Simulation summary

α-YSF (P4/nmm) by GGA-PBE -> computed energy band gap 1.3 eV
TiSnS3 (Pnma) by GGA-PBEsol -> atomic volume 21 Å3/atom
K2ZnI4 (P21) by HSE -> computed lowest direct bandgap 4.31 eV
Mn2As (P4/nmm), double counting: fixed, kelvin: 600 by PBEsol+DMFT at 600 K with a fixed double counting, paramagnetic -> gap in the paramagnetic DMFT spectral function 0.0 eV, largest long-lived local moment along one axis in paramagnetic DMFT 3.7 μB, largest unscreened (instantaneous) local moment along one axis within DMFT 3.82 μB
ZnFe2Se4 (I-42m) by a study of an altermagnet's splitting in HSE06 (with r2SCAN's k-mesh correction) (remark: from a coarse k-mesh) -> mean AM spin splitting at the HSE06 level 0.040 eV
MgPtTeO6 (P312) by r2SCAN+rVV10 -> shear modulus 40 GPa, Young's modulus E 102 GPa
Na2Cu2Mn3O10 (C2/m) by r2SCAN+U -> mass per unit volume 4.15 g cm⁻³
Lu7Pd2Te2 (Imm2) by r²SCAN -> atomic volume 25 Å3/atom [observed: volume 25.34 Å³/atom (diffraction)]